DFT results

r2SCAN meta-GGA gives Ge substituting for As (site 2 of 3) in In6PAs5 [R3] (1 in 20) a unit-cell parameter a of 7.420 Å, a length of lattice vector c of 21.14 Å, an average distance from the dopant site to its 4 nearest neighbors of 2.598 Å and a volume change per atom of 0.051 %. Measurements on CuTeSeCl (P21/c) find a = 7.98, b = 4.764 Å (powder X-ray diffraction, on the paper's own axes). HSE06+D3 gives monoclinic CuTeSeCl [P2_1/c, #14] a unit-cell parameter a of 7.965 Å, a unit cell dimension b of 4.883 Å, a length of lattice vector c of 11.86 Å, a density of 4.941 g cm⁻³, an average distance from each atom to its closest neighbor of 2.399 Å and a lattice angle β of the conventional cell of 117.1 °. DFT (PBEsol) gives a Mo dopant on a Fe site (next to 4 Fe and 4 Si) in gupeiite (Fe3Si) (dopant: Mo, 8.33%) a unit-cell parameter a of 5.585 Å, an average distance from the dopant site to its 8 nearest neighbors of 2.483 Å and a volume change per atom of 3.088 %. r2SCAN meta-GGA gives Ca3Mg4Ge4 [C2/m] a unit-cell parameter a of 8.600 Å, a unit cell dimension b of 14.95 Å and a length of lattice vector c of 4.480 Å. Experiment gives SbAsO3 (P21/c) a = 4.576 Å (single crystal, single-crystal XRD, on the paper's own axes). HSE06+D3 gives SbAsO3 [P21/c] a unit-cell parameter a of 4.589 Å, a unit cell dimension b of 13.29 Å, a length of lattice vector c of 6.792 Å, a density of 4.882 g cm⁻³, an average distance from each atom to its closest neighbor of 1.822 Å and a lattice angle β of the conventional cell of 126.5 °. r2SCAN meta-GGA gives a Mn dopant on a Fe site in tetragonal In8FeLa2 [P4/mmm, #123] (on 1 of 4 sublattice sites) (remark: not the ground state) a unit-cell parameter a of 4.759 Å, a length of lattice vector c of 12.41 Å, an average distance from the dopant site to its 8 nearest neighbors of 2.851 Å and a volume change per atom of 0.642 %. r2SCAN meta-GGA predicts that tetragonal Mo2VB2 [P4/mbm, #127] has a unit-cell parameter a of 5.878 Å, a length of lattice vector c of 3.122 Å, a density of 8.144 g cm⁻³, an average distance from each atom to its closest neighbor of 2.159 Å and a min. internuclear distance of 1.877 Å. r2SCAN meta-GGA predicts that tetragonal Ni4Co5 [I4/mmm, #139] has a unit-cell parameter a of 7.373 Å and a length of lattice vector c of 10.55 Å. HSE06 hybrid DFT gives I substituting for Se in AgAlSnSe4 [I-4] (1 in 20) a unit-cell parameter a of 6.060 Å, a length of lattice vector c of 10.88 Å, an average distance from the dopant site to its 3 nearest neighbors of 2.913 Å and a volume change per atom of 2.851 %. r2SCAN meta-GGA predicts that a Sb dopant on a Si site in tetragonal Ga2SiS [I-42d, #122] (dopant: Sb, 6.25%) has a unit-cell parameter a of 5.558 Å, a length of lattice vector c of 11.29 Å, an average distance from the dopant site to its 4 nearest neighbors of 2.601 Å and a volume change per atom of 1.283 %. r2SCAN meta-GGA predicts that an Al dopant on a Cd site in orthorhombic CdP2 [Pna2_1, #33] (on 1 of 8 sublattice sites) has a unit-cell parameter a of 9.763 Å, a unit cell dimension b of 5.398 Å, a length of lattice vector c of 5.235 Å, an average distance from the dopant site to its 4 nearest neighbors of 2.422 Å and a volume change per atom of -1.724 %. r2SCAN meta-GGA gives a Ni dopant on a Pt site (11-fold site) in tetragonal SnPt5P [P4/mmm, #123] (on 1 of 20 sublattice sites) a unit-cell parameter a of 3.944 Å, a length of lattice vector c of 7.080 Å, an average distance from the dopant site to its 2 nearest neighbors of 2.327 Å and a volume change per atom of -0.989 %. r2SCAN meta-GGA predicts that P substituting for O (site 2 of 2) in MgBi2O6 [P42/mnm] (1 in 24) has a unit-cell parameter a of 4.964 Å, a length of lattice vector c of 10.36 Å, an average distance from the dopant site to its 3 nearest neighbors of 1.492 Å and a volume change per atom of 11.51 %. In the lab, BiBaO3 (orthorhombic) shows a density of 7.88 g/cm³. r2SCAN meta-GGA gives triclinic BiBaO3 [P-1, #2] a unit-cell parameter a of 6.150 Å, a unit cell dimension b of 6.151 Å, a length of lattice vector c of 6.176 Å, a density of 7.880 g cm⁻³, an average distance from each atom to its closest neighbor of 2.262 Å and an avg. distance from Bi to its 6 NNs of 2.217 Å. r2SCAN meta-GGA predicts that a N dopant on a C site (next to 6 V) in rhombohedral V3ZrC4 [R-3m, #166] (on 1 of 16 sublattice sites) has a unit-cell parameter a of 3.040 Å, a length of lattice vector c of 29.59 Å, an average distance from the dopant site to its 6 nearest neighbors of 2.158 Å and a volume change per atom of -0.097 %. As measured, GaAgSe2 (I-42d) has a = 5.991, c = 10.885 Å (chalcopyrite, 301 K, X-ray powder diffraction). r2SCAN meta-GGA gives chalcopyrite GaAgSe2 [I-42d, #122] a unit-cell parameter a of 6.014 Å and a length of lattice vector c of 11.00 Å. rVV10 predicts that a Sn dopant on a Sb site (site 2 of 5) in triclinic BiSb5S2Te7 [P1, #1] (on 1 of 10 sublattice sites) has a unit-cell parameter a of 4.304 Å, a unit cell dimension b of 10.37 Å, a length of lattice vector c of 11.45 Å, an average distance from the dopant site to its 6 nearest neighbors of 3.072 Å and a volume change per atom of -0.378 %. r2SCAN+D3(BJ) predicts that O1-NiO2 [P-3m1, #164] has a unit-cell parameter a of 2.780 Å and a length of lattice vector c of 4.356 Å. In experiments on PbZr2C (P63/mmc), a = 3.38, c = 14.66 Å (MAX phase). r2SCAN meta-GGA predicts that PbZr2C MAX phase has a unit-cell parameter a of 3.408 Å and a length of lattice vector c of 14.85 Å. r2SCAN meta-GGA gives B substituting for O (site 1 of 2) in CaNi4O8 [R-3m] (1 in 16) a unit-cell parameter a of 5.789 Å, a length of lattice vector c of 17.85 Å, an average distance from the dopant site to its 3 nearest neighbors of 1.377 Å and a volume change per atom of 11.97 %. r2SCAN meta-GGA gives a Cl dopant on a N site in γ-Ge3N4 (dopant: Cl, 6.25%) a unit-cell parameter a of 8.387 Å, an average distance from the dopant site to its 4 nearest neighbors of 2.490 Å and a volume change per atom of 6.036 %. HSE06 hybrid DFT predicts that an As dopant on a P site in monoclinic CrMgP2O7 [C2, #5] (dopant: As, 25%) has a unit-cell parameter a of 6.704 Å, a unit cell dimension b of 8.388 Å, a length of lattice vector c of 4.620 Å, an average distance from the dopant site to its 4 nearest neighbors of 1.679 Å and a volume change per atom of 2.662 %. r2SCAN meta-GGA gives a Cl dopant on a Se site (site 1 of 3) in rhombohedral La8Ge3Se5 [R-3m, #166] (on 1 of 10 sublattice sites) a unit-cell parameter a of 8.753 Å, a length of lattice vector c of 21.38 Å, an average distance from the dopant site to its 6 nearest neighbors of 3.123 Å and a volume change per atom of -0.542 %. r2SCAN meta-GGA predicts that Ti2Ge [I4/mcm] has a unit-cell parameter a of 6.178 Å, a length of lattice vector c of 5.076 Å, a density of 5.772 g cm⁻³, an average distance from each atom to its closest neighbor of 2.616 Å and a min. internuclear distance of 2.538 Å. DFT (PBEsol) predicts that t-NbLaO4 has a unit-cell parameter a of 5.370 Å and a length of lattice vector c of 11.50 Å. HSE06 hybrid DFT gives Cs2Y2S3Te [P3m1] a unit-cell parameter a of 4.182 Å, a length of lattice vector c of 16.53 Å, a density of 4.426 g cm⁻³, an average distance from each atom to its closest neighbor of 3.003 Å and a min. internuclear distance of 2.786 Å. r2SCAN meta-GGA gives Ni substituting for V in Sr3V2O8 [R-3m] (1 in 4) a unit-cell parameter a of 5.601 Å, a length of lattice vector c of 20.18 Å and a volume change per atom of 0.005 %. DFT (PBEsol) gives a Sc dopant on a Zr site in cubic TiZrBa2O6 [Fm-3m, #225] (on 1 of 4 sublattice sites) a unit-cell parameter a of 8.138 Å, an average distance from the dopant site to its 6 nearest neighbors of 2.112 Å and a volume change per atom of -0.158 %. r2SCAN meta-GGA predicts that tetragonal NiRu3Y4 [I4/mmm, #139] has a unit-cell parameter a of 4.793 Å, a length of lattice vector c of 13.53 Å, a density of 7.667 g cm⁻³, an average distance from each atom to its closest neighbor of 2.930 Å and a min. internuclear distance of 2.927 Å. r2SCAN meta-GGA gives monoclinic WSi7GeC7 [Cm, #8] (large pair separation) a unit-cell parameter a of 11.07 Å, a unit cell dimension b of 6.382 Å, a length of lattice vector c of 11.98 Å and a d_min(Ge–Ge) of 5.622 Å. r2SCAN meta-GGA predicts that a Co dopant on a Zn site (site 2 of 3) in orthorhombic SnIn3Zn4Ba2 [C222, #21] (on 1 of 12 sublattice sites) has a unit-cell parameter a of 6.616 Å, a unit cell dimension b of 6.663 Å, a length of lattice vector c of 11.54 Å, an average distance from the dopant site to its 4 nearest neighbors of 2.675 Å and a volume change per atom of -0.388 %. r2SCAN meta-GGA predicts that an Al dopant on a Ga site in tetragonal Ga2MgCa [P4/mmm, #123] (on 1 of 16 sublattice sites) has a unit-cell parameter a of 3.460 Å, a length of lattice vector c of 7.042 Å, an average distance from the dopant site to its 13 nearest neighbors of 3.156 Å and a volume change per atom of 0.318 %.